DFT results

Task: estimate the DFT (PBE) result for hexagonal LiSrBi in P63/mmc.
Answer: computed lowest direct bandgap 0.61 eV

Task: estimate the r2SCAN meta-GGA result for tetragonal PdF2.
Answer: computed lowest direct bandgap 1.45 eV

Task: estimate the HSE06 hybrid DFT result for triclinic Mg2Hf5O12 in P-1.
Answer: computed lowest direct bandgap 6.33 eV

Q: What does HSE06 hybrid DFT give for LiBaF3 in Pm-3m?
A: The computed lowest direct bandgap is 8.73 eV, the crystallographic density Dx is 5.24 g/cm^3 and the E_compound − E_competing phases is 18 meV/atom.
Measurements on it find an optical gap of 10.08 eV (single crystal, VUV absorption edge) and a density of 5.24 g/cm³ (single crystal).

Task: estimate the r2SCAN meta-GGA result for RbLiBr2 in I-42d.
Answer: computed lowest direct bandgap 4.67 eV

Q: What does HSE06 hybrid DFT give for monoclinic AlThTaO6 in Cm?
A: The computed lowest direct bandgap is 5.51 eV.

Task: estimate the HSE06 hybrid DFT result for BiCdO2I in P4/mmm.
Answer: computed lowest direct bandgap 2.30 eV
In the lab, BiCdO2I (alloy, I4/mmm) shows a band gap of 2.52 eV (nanostructure, optical absorption edge).

Task: estimate the HSE06 hybrid DFT result for rhombohedral BaThBr6 in R-3.
Answer: computed lowest direct bandgap 5.49 eV

Q: What does DFT (PBE) give for monoclinic Na4VO4F in Cc?
A: The computed lowest direct bandgap is 4.06 eV.

Task: estimate the HSE06 hybrid DFT result for monoclinic KNaAg2(CO3)2 in Cm.
Answer: computed lowest direct bandgap 2.97 eV

Task: estimate the HSE06 hybrid DFT result for Tl2ZrSe3 in P21/m.
Answer: computed lowest direct bandgap 0.87 eV

Task: estimate the HSE06 hybrid DFT result for NaBiTi2O6 in P4mm.
Answer: computed lowest direct bandgap 4.21 eV
In experiments on Na0.5Bi0.5TiO3 (alloy, R3c), the optical gap is 3.03 eV (ceramic, UV-visible).

Q: What does HSE06 hybrid DFT give for orthorhombic PtF4 in Cmce?
A: The computed lowest direct bandgap is 1.94 eV.

Q: What does HSE06 hybrid DFT give for ScHBr2 in P63/mmc?
A: The computed lowest direct bandgap is 3.71 eV.

Q: What does HSE06 hybrid DFT give for K3VO4 in P21/m?
A: The computed lowest direct bandgap is 5.65 eV.

Q: What does HSE06 hybrid DFT give for tetragonal CsBr3 in I4/mcm?
A: The computed lowest direct bandgap is 3.08 eV.

Q: What does HSEsol give for cubic CsNa2Sb in Fm-3m?
A: The computed lowest direct bandgap is 1.46 eV, the crystallographic density Dx is 3.94 g/cm^3 and the E_compound − E_competing phases is 45 meV/atom.

Task: estimate the r2SCANh result for rhombohedral FeCl3 in R-3c.
Answer: computed lowest direct bandgap 2.37 eV and crystallographic density Dx 3.13 g/cm^3
Measurements on FeCl3 (R-3) find a density of 2.898 g/cm³ (298 K).

Q: What does HSE06 hybrid DFT give for triclinic RbNaPb2Se3 in P1?
A: The computed lowest direct bandgap is 2.04 eV.

Q: What does HSE06 hybrid DFT give for Cs3AuSn4 in Pmmn?
A: The computed lowest direct bandgap is 1.23 eV.

Task: estimate the HSE06 hybrid DFT result for orthorhombic CsNaSnSeS in Pnma.
Answer: computed lowest direct bandgap 1.11 eV

Task: estimate the DFT (PBE) result for AgSeS8 in C2.
Answer: computed lowest direct bandgap 1.55 eV

Q: What does HSE06 hybrid DFT give for orthorhombic Cs2P3 in Fmmm?
A: The computed lowest direct bandgap is 1.43 eV.

Q: What does r2SCAN+U give for monoclinic Cs2MnP2O7 in Cm?
A: The computed lowest direct bandgap is 3.73 eV.